Computed values

According to LDA (VWN), the (001) face of tetragonal rubidium cadmium fluoride Rb2CdF4 [I4/mmm, no. 139] (20.7 Å thin film) has a computed electronic band gap of 3.63 eV.
At the rVV10 level, Sb substituting for S in 1T-TiS2 [P-3m1] (1 in 18) shows an electronic density of states near the Fermi level (within about 0.4 eV) of 0.404 states/eV per atom.
According to PBEsol, face-centered cubic nickel has an electronic density of states near the Fermi level (within about 0.4 eV) of 1.520 states/eV per atom, a degree of spin polarisation around EF of -65.49 % and a maximum local spin moment of 0.616 μB. As measured, it has an ordered moment of 0.62 μB (for Ni, neutron scattering).
According to mBEEF, D024 TiPt3 [P63/mmc] has an electronic density of states near the Fermi level (within about 0.4 eV) of 0.491 states/eV per atom.
According to r2SCAN, rhombohedral FeCoPtNi intermetallic [R3m, no. 160] has an electronic density of states near the Fermi level (within about 0.2 eV) of 1.102 states/eV per atom, an average vF of 2.865 10⁵ m/s, a degree of spin polarisation around EF of -73.09 % and a maximum local spin moment of 3.077 μB.
At the r2SCAN level, substitutional Fe on the Cr site (site 3 of 3) in rhombohedral MoCr7 intermetallic [R-3m, no. 166] (1 out of 28) (remark: doubtful: the cells may be in different spin or electronic states, so their differences needn't come from the stated change) shows an electronic density of states near the Fermi level (within about 0.4 eV) of 0.262 states/eV per atom, a degree of spin polarisation around EF of 5.33 %, a cell spin magnetic moment of 1.762 μB and a maximum local spin moment of 2.599 μB.
According to r2SCAN+D3(BJ), BaPdGe [P213] has a V/N of 25.8 A^3/atom.
At the LDA level, triclinic W2V2S7Se [P1, no. 1] shows an electronic density of states near the Fermi level (within about 0.4 eV) of 0.408 states/eV per atom, a degree of spin polarisation around EF of -8.48 % and a maximum local spin moment of 0.514 μB.
According to PBEsol, monoclinic indium aluminum fluoride In2AlF6 [C2/m, no. 12] has a Debye temperature from elastic wave velocities of 335.1 K.
At the HSE06 level, Au substituting for Mg (site 2 of 2) in clinopyroxene MgGeO3 [C2/c] (25% Au) shows a computed width of the largest electronic gap close to EF of 1.988 eV, a computed gap between the highest occupied and lowest unoccupied levels of 1.988 eV, a cell spin magnetic moment of 1 μB and a maximum local spin moment of 0.522 μB. When undoped MgGeO3 (Pbca) is measured, the optical gap is 5.68 eV (polycrystal, 295 K, diffuse reflectance).
At the r2SCAN level, substitutional As on the Se site (next to 5 Ba and 1 Ca) in orthorhombic ordered Ba0.75Ca0.25Se [Cmmm, no. 65] (1 out of 16) shows a cell spin magnetic moment of 1 μB.
At the SOGGA level, MnCo2Ge [Fm-3m] shows an electronic density of states near the Fermi level (within about 0.4 eV) of 0.410 states/eV per atom and a maximum local spin moment of 3.010 μB. When it is measured, the ordered moment is 3.6 μB (L21, for Mn).
According to r2SCAN, the (100) surface of PrMnGe [P4/nmm] (4.0 Å film) (remark: doubtful: the cell isn't fully relaxed) has a surface energy of 1.05 J/m^2.
At the HSE06 level, a neutral In vacancy (next to 3 Ag, 3 Au and 6 In) in Au3Ag7In2 [P3m1] (48-atom cell) shows an electronic density of states near the Fermi level (within about 0.4 eV) of 0.251 states/eV per atom.
According to LDA, a (001) thin film of ZrTiSn intermetallic (about 8 Å thick, orientation given in the ordered crystal's axes, with gallium in place of the outermost tin) (remark: doubtful) has an E_vac − EF of 3.81 eV.
At the SCAN level, a nanosheet of monoclinic ordered SnS0.25Se1.75 [Cm, no. 8] (1 layer thick) (remark: doubtful) shows an ionization potential of 6.29 eV.
At the r2SCAN level, the (001) face of tetragonal hafnium tantalum silicide HfTaSi [I4/mmm, no. 139] (14.5 Å thin film) shows a surface energy of 2.06 J/m^2.
At the r2SCAN level, tetragonal InGa2Sn intermetallic [P4/nmm, no. 129] (remark: doubtful: it includes the strain energy of another functional's geometry) shows a formation energy per atom of 0.17 eV/atom.
According to r2SCAN, substitutional Cd on the Si site in eulytine (bismuth orthosilicate) (1 out of 6) has an energy of substitution of 10.01 eV.
At the r2SCAN level, Mn2GeI6 [P-31m] (remark: not the ground state; doubtful) shows an electron band mass of 2.37 m_e.
At the r2SCAN level, a (001) thin film of NbNi3 intermetallic (about 14 Å thick, with tin in place of the outermost niobium) shows a computed electronic band gap of 0.00 eV.
At the r2SCAN+rVV10 level, the (11-20) surface of CoAu2CuSn4 [P3m1] (10.3 Å film) (remark: doubtful: it includes the strain energy of another functional's geometry) shows a surface energy of 1.17 J/m^2.
According to HSE06, substitutional C on the N site (4-fold site) in orthorhombic LaTaN2O [Pmc2_1, no. 26] (1 out of 16) has a computed gap between the highest occupied and lowest unoccupied levels of 1.007 eV, a cell spin magnetic moment of 1 μB and a maximum local spin moment of 0.467 μB.
According to HSE12, Sc substituting for Ca (16-fold site) in Ca3Au2Ga7 [C2/m] (1 in 9) has an electronic density of states near the Fermi level (within about 0.4 eV) of 0.271 states/eV per atom.
According to r2SCAN, a (110) thin film of NbRh2Al intermetallic (thickness: approx. 8 Å) has an electronic density of states near the Fermi level (within about 0.2 eV) of 0.807 states/eV per atom.
According to SevenNet-l3i5 (machine-learned potential), As substituting for Si in Y4SiPTe2 [P2/m] (1 in 4) has an energy of substitution of -1.43 eV.
At the r2SCAN level, KRbSe2O8F2 [P1] shows a computed electronic band gap of 3.61 eV.
According to LDA, a neutral Ti vacancy (site 2 of 2) in Ti6C5O [C2/m] (36-atom cell) has an electronic density of states near the Fermi level (within about 0.4 eV) of 0.242 states/eV per atom.
At the PBEsol level, the (100) face of monoclinic Co2Ni8Zn intermetallic [C2/m, no. 12] (12.2 Å thin film) shows a surface energy of 3.06 J/m^2.
According to PBEsol, tetragonal hafnium titanium nitride Hf6TiN7 [I4/mmm, no. 139] has an electronic density of states near the Fermi level (within about 0.4 eV) of 0.327 states/eV per atom.
According to PBEsol, the (100) surface of Ba2MgAsSb [Cmc21] (4.7 Å film) has a surface energy of 0.56 J/m^2.
According to HSE06, Ga substituting for Hg (site 1 of 3) in MgHg3Zn2Te6 [P3m1] (1 in 9) has a computed width of the largest electronic gap close to EF of 0.506 eV and a computed gap between the highest occupied and lowest unoccupied levels of 0.000 eV.